Simulation summary

According to PBE+D3(BJ), Al1 B1 N2 (P-3m1) (at p = 4.5 GPa) has a computed direct band gap of 1.548 eV. At the r2SCAN level, zinc-blende AlN (ε_biax = +0.8% in the (001) plane) shows a computed direct band gap of 4.727 eV. Experiment gives AlN (F-43m) a smallest direct gap of 5.93 eV (film, spectroscopic ellipsometry).